Computed values

Formula; Symmetry; Case; Theory; Remark; Highest Γ-point phonon frequency [cm⁻¹]; experiment
CsCl-type AlPt; -; -; DFT (PBE); without LO-TO splitting; 210; -
ZnSiN2 (zinc silicon nitride); P-6m2; -; DFT (LDA); without LO-TO splitting; 718; -
VSrAs2; P2_1/c; -; PET-OMat-S (machine-learned potential); without LO-TO splitting; 339; -
ordered Ga0.2Al0.8As; R3m; -; PET-OMat-S+D3(BJ) (machine-learned potential); without LO-TO splitting; 388; -
BiPb2ScO6; Amm2; -; DFT (PBEsol); without LO-TO splitting; 638; -
ordered K0.5Li0.5NbO3; R3; -; SevenNet-0 (machine-learned potential); without LO-TO splitting; 874; -
Pt2MoAl; Pmm2; -; MACE-MPA-0 (machine-learned potential); without LO-TO splitting; 241; -
rutile titanium dioxide; -; +1.5% biaxial strain parallel to (001); DFT (PBE); without LO-TO splitting; 744; unstrained TiO2 (rutile, P42/mnm): highest zone-centre phonon = 826 cm⁻¹ (Raman)
ordered AlP0.5Sb0.5; R-3m; -; DFT (PBEsol); without LO-TO splitting; 311; -
ordered Cd0.5Hg0.5Se0.5Te0.5; P3m1; uniaxial ε_[0001] = -1.5%, ε_⊥ = 0; DFT (PBEsol); without LO-TO splitting; 166; -
silicon-II; -; uniaxial ε_[110] = +4.5%, ε_⊥ = 0; GFN1-xTB (tight binding); without LO-TO splitting; 259; unstrained Si (diamond cubic, Fd-3m): highest zone-centre phonon = 520 cm⁻¹ (single crystal, micro-Raman)
LiPtSi; F-43m; -; MACE-MPA-0 (machine-learned potential); without LO-TO splitting; 424; -